## InGaP2 (space group Cmmm), 1 + 1 superlattice
MACE-MPA-0 (machine-learned potential) results
atomic volume: 25.1 Å^3/atom

## ordered Sr$_{0.5}$Ca$_{0.5}$O (space group P$\bar{3}$m1), 3/3 SL
PBEsol results
atomic volume: 15.2 Å^3/atom

## ordered KBr$_{0.5}$Cl$_{0.5}$ (space group P4/mmm), 3/3 SL
PET-OMat-S (machine-learned potential) results
atomic volume: 35.2 Å^3/atom

## TaRhAu (space group I4mm)
PBEsol results
atomic volume: 16.0 Å^3/atom

## barium silver antimonide (BaAgSb) (space group P6$_3$/mmc)
PET-OMat-S (machine-learned potential) results
atomic volume: 32.5 Å^3/atom
expt.: volume = 30.99 Å³/atom (diffraction)

## anti-CdI2-type Ta$_2$C
PBEsol results
atomic volume: 13.6 Å^3/atom
expt.: volume = 13.77 Å³/atom (293 K, diffraction)

## ordered Ba0.5Sr0.5Se0.25S0.25Te0.5 (space group Pmm2), (1+1) SL
PET-OMat-S (machine-learned potential) results
atomic volume: 37.0 Å^3/atom

## lead oxide (PbO) (space group Pmn2$_1$)
rev-vdW-DF2 results
atomic volume: 19.1 Å^3/atom
expt.: PbO (P4/nmm): volume = 19.64 Å³/atom (diffraction)

## Ru2SiGe (space group Fm-3m), 1 + 1 superlattice
HSE06 results
atomic volume: 12.8 Å^3/atom

## Sr-La-Co-Rh compound Sr$_2$La$_2$CoRh (space group C2/m), 2/2 SL
HSE06 results
atomic volume: 33.2 Å^3/atom

## francium zinc cadmium arsenide (Fr$_2$ZnCdAs$_2$) (space group P$\bar{6}$m2), 1/1 SL
r²SCAN results
atomic volume: 34.3 Å^3/atom

## Ru-Al compound RuAl$_2$ (space group Pnma)
HSE06 results
atomic volume: 13.7 Å^3/atom

## BaTiS3 (space group Pm-3m)
PBEsol results
atomic volume: 21.5 Å^3/atom
expt.: BaTiS3 (P63/mmc): volume = 22.92 Å³/atom (diffraction)

## lithium niobium oxide (LiNbO$_2$) (space group P6$_3$/mmc)
MACE-MPA-0 (machine-learned potential) results
atomic volume: 10.2 Å^3/atom
expt.: volume = 9.66 Å³/atom (diffraction)

## tetragonal BaO2 (space group I4/mmm)
PBEsol results
atomic volume: 16.2 Å^3/atom
expt.: volume = 16.33 Å³/atom (diffraction)

## Cu-Pt-Al compound CuPtAl$_3$ (space group P2/c), 2/2 SL
HISS results
atomic volume: 15.4 Å^3/atom

## vanadium germanide (VGe$_2$) (space group I4/mmm)
r²SCAN results
atomic volume: 14.5 Å^3/atom

## 2H delafossite YCuO$_2$
MACE-MPA-0 (machine-learned potential) results
atomic volume: 15.9 Å^3/atom

## ScGaInAlN$_4$ (space group P1), 2/2 SL
r²SCAN results
atomic volume: 12.8 Å^3/atom

## SrAsH (space group R3m)
SCAN+rVV10 results
atomic volume: 22.1 Å^3/atom

## Ag4PtAu (space group P-3m1), 1 + 1 superlattice
PBEsol results
atomic volume: 16.3 Å^3/atom

## Sr$_2$SiGeO$_6$ (space group Pmma), 2/2 SL
rigid-ion Morse (force field) results
atomic volume: 10.8 Å^3/atom

## niobium molybdenum arsenide (NbMoAs$_4$) (space group P2/c), 2/2 SL
PBEsol results
atomic volume: 17.2 Å^3/atom

## Cr5Ge (space group Cmmm)
PBEsol results
atomic volume: 11.5 Å^3/atom